crystal & symmetry & system & functional & remark & result & lab value \\
\hline
Hf3Cu4Ge2 & P-62m & +3.6% uniaxial strain along [11-20] & LAK & - & theoretical VBM–CBM gap 0.0 eV & - \\
A-type yttrium oxide & - & - & r2SCAN+rVV10 & - & theoretical VBM–CBM gap 4.7 eV & Y2O3 (Ia-3): band gap 5.6 eV (approximate value) \\
SnGe2Si3N8 & C2/m & - & DFT (LDA) & doubtful & average electronic part of the relative permittivity 6.091 & - \\
hexagonal AlAs₃Ni₄ & P6̄m2, hexagonal & - & DFT (r2SCAN) & - & theoretical VBM–CBM gap 0.0 eV & - \\
cubic silver oxide & Pn3̄m, cubic & - & PET-OMat-S (machine-learned potential) & without LO-TO splitting & highest phonon wavenumber at q = 0 (without LO–TO splitting) 515 cm-1 & highest zone-centre phonon 540 cm⁻¹ (powder, 300 K, far-infrared absorption) \\
monoclinic CdMgO₃Zn & Cm, monoclinic & uniaxial strain ε = +3% along [001] & DFT-PBEsol & - & E_strain 1.617 meV/atom; σ_uniaxial (tensile > 0) 1.486 GPa & - \\
hexagonal Co₄GeMg & P6̄m2, hexagonal & - & MACE-MPA-0 (machine-learned potential) & - & V/N 12 Å³ per atom & - \\
cubic cadmium sulfide & F4̄3m, cubic & +3% equibiaxial strain in (111), other strain components zero & DFT-PBE & without LO-TO splitting & highest phonon wavenumber at q = 0 (without LO–TO splitting) 198 cm-1 & CdS (F-43m): highest zone-centre phonon 246 cm⁻¹ (film, 4.1 nm, 100 K, in situ resonant Raman) \\
Ta3V3GaGe & R3 & +0.75% biaxial strain in the (10-10) plane & DFT-PBEsol & - & V/N 15 Å³ per atom & - \\
rhombohedral Cr₃NiO₆ & R3, rhombohedral & - & DFT-PBE & not the ground state & ρ_calc 5.267 g/cm^3; ⟨dNN⟩ 1.955 Å; lattice parameter along the a axis 4.987 Å; lattice parameter c 13.64 Å; mean bond length between the Cr site and its 6 nearest neighbours 1.984 Å & - \\
NbOSe & - & freestanding sheet & PET-OMat-S (machine-learned potential) & - & average in-plane Young's modulus of the sheet 101.0 N/m & - \\
orthorhombic BaNbO₆SrZr & Pmmm, orthorhombic & - & DFT-PBE & - & theoretical VBM–CBM gap 0.0 eV & - \\
rhombohedral AlCr₂SnTi₄ & R3̄m, rhombohedral & - & DFT (r2SCAN) & doubtful: it includes the strain energy of another functional's geometry & formation energy per atom -0.1 eV per atom & - \\
BaSrHf2S6 & P-6m2 & - & DFT-PBEsol & - & formation energy per atom -1.8 eV per atom & - \\
rhombohedral Mn₂NbO₆Sc & R3, rhombohedral & - & PBE+U & - & V/N 12 Å³ per atom & - \\
orthorhombic C₃Hf₄N & Cmmm, orthorhombic & - & PET-OMAD-S (machine-learned potential) & - & Voigt–Reuss–Hill shear modulus 169.9 GPa; Hill-averaged Young's modulus 412.5 GPa & - \\
wurtzite gallium phosphide & - & - & hybrid DFT (HSE06) & - & theoretical VBM–CBM gap 2.0 eV & GaP (P63mc): band gap 2.19 eV (nanostructure, film, 10 K, photoluminescence excitation) \\
monoclinic Pt₄S₃Se₃Te₂ & Pm, monoclinic & +1.6% uniaxial deformation along [010], cell otherwise fixed & DFT-PBEsol & doubtful & density of states N(E) averaged over approximately EF ± 0.4 eV 0.242 states/eV per atom & - \\
rhombohedral germanium telluride & - & +3% equibiaxial strain in (0001), other strain components zero & DFT-PBEsol & - & lowest ω_opt(Γ) (< 0 if imaginary) 52.43 cm-1 & - \\
tetragonal BaHf₃O₉Sr₂ & P4/mmm, tetragonal & - & DFT (r2SCAN) & doubtful & formation energy per atom -3.7 eV per atom & - \\
CoNi2WO6 & R3 & at 6 GPa & DFT-PBE & - & maximum local spin moment 2.357 Bohr magnetons & - \\
MgO₈Sn₆Zn & - & freestanding sheet, biaxially strained in plane by +2% & DFT-PBEsol & - & E_strain 6.505 meV/atom; average in-plane stress σ2D (+ tensile, − compressive) 1.503 N/m & - \\
TiHfNbN3 & P3m1 & - & SCAN & - & density of states N(E) averaged over approximately EF ± 0.2 eV 0.376 states/eV per atom & - \\
hexagonal Be₃Ga & P6̄m2, hexagonal & - & DFT (LDA) & doubtful & average vF 12.57 10⁵ m/s & - \\